NaTaO3 in R3c by BLYP -> computed bandgap 3.05 eV [measured: NaTaO3 (perovskite, Pnma): band gap 4.0 eV (powder, diffuse reflectance)]
BaSr2TiSn2O9 in P-3m1 by DFT-PBE -> ΔE_f -2.51 eV/atom
cubic LuGa3 in Pm-3m, (111)-oriented surface, 12.2 Å film by DFT-PBE -> electron work function 4.07 eV
tetragonal PbSn4Se5 in I4/mmm, (100)-oriented surface, 8.5 Å film by MACE-MPA-0 (machine-learned potential) -> surface energy γ 0.16 J m-2
hexagonal ordered InSe0.5S0.5 in P-6m2, Te at the Se position, 1 in 8 by PBE+D3(BJ) -> a 3.973 Å, c-axis lattice parameter 16.45 Å, doped-site bond distance d_avg, averaged over the 3 nearest neighbours 2.801 Å, volumetric strain based on volume per atom 1.406 %
Ta2AsP in Imm2, (010) surface, 5.1 Å film by DFT-PBE -> DOS within ~0.2 eV of E_F 0.840 states/eV per atom
monoclinic YInScAlN4 in Cm by DFT-PBE -> average electron effective mass 0.26 m0
cubic Si7C in P-43m, neutral C-site vacancy, 32-atom cell by GFN1-xTB (tight binding) -> DOS within ~0.4 eV of E_F 0.436 states/eV per atom
HfSnS4 in P21, (100) surface, 12.4 Å film by HSE06@PBE -> valence band maximum below the vacuum level 7.02 eV
tetragonal ordered Hf0.5Zr0.5O2 in I-4m2 by DFT-HSE06 -> computed max. energy gap near E_F 5.752 eV, computed ε(lowest unoccupied) − ε(highest occupied) 5.752 eV
rhombohedral silver aluminum telluride in R-3m, Bi at the Te position, 1 in 14 by DFT-PBEsol -> a 4.057 Å, c-axis lattice parameter 20.11 Å, doped-site bond distance d_avg, averaged over the 6 nearest neighbours 2.930 Å, volumetric strain based on volume per atom 0.414 %
trigonal Ge3Si2C in P3m1 by DFT-PBEsol -> a 3.715 Å, c-axis lattice parameter 9.147 Å, calculated density 4.346 g/cc, mean nearest-neighbour (NN) spacing 2.166 Å, min. internuclear distance 1.891 Å
orthorhombic TaWMo in Fmm2, (110)-oriented surface, 5.3 Å film by DFT-PBE -> surface energy γ 3.09 J m-2
half-Heusler ZrCoSb, Sn at the Sb position, 1 in 8 by DFT (LDA) (remark: doubtful) -> total spin magnetic moment of the cell 0.000 μ_B, max. atomic spin moment m_s 0.000 μ_B
BaSeS in Cc by PBE+D3 -> computed bandgap 1.07 eV
ZrGeO4 in I-4m2, (100) surface, 7.6 Å film by DFT-PBEsol -> electron affinity 3.88 eV
GeCrTe3, 2D sheet by revTPSS (remark: doubtful: it includes the strain energy of another functional's geometry) -> ΔE_f -0.17 eV/atom
orthorhombic Al2GaAs3 in Imm2, (010)-oriented surface, 6.1 Å film by DFT-PBEsol -> valence band maximum below the vacuum level 5.22 eV
W3Mo in P2/m by DFT-PBE -> DOS within ~0.4 eV of E_F 0.516 states/eV per atom
indium antimonide, (100) thin film, about 14 Å thick by DFT-PBEsol -> a 3.166 Å, b-axis length 5.816 Å, mean nearest-neighbour (NN) spacing 2.984 Å, vertical distance between the top and bottom atoms 11.99 Å
monoclinic niobium diphosphide in C2/m, (100)-oriented surface, 15.4 Å film by rev-vdW-DF2 -> electron work function 4.00 eV
monoclinic SnPtS4 in P2/m, 2D sheet, 1 layer by r2SCAN+rVV10 -> valence band maximum below the vacuum level 6.39 eV
monoclinic ordered Zr0.25Ti0.75O2 in P2/m by DFT-PBE -> a 4.699 Å, b-axis length 3.056 Å, c-axis lattice parameter 9.415 Å
monoclinic Nb6C5, (110)-oriented surface, 13.6 Å film by DFT-PBEsol -> DOS within ~0.2 eV of E_F 0.438 states/eV per atom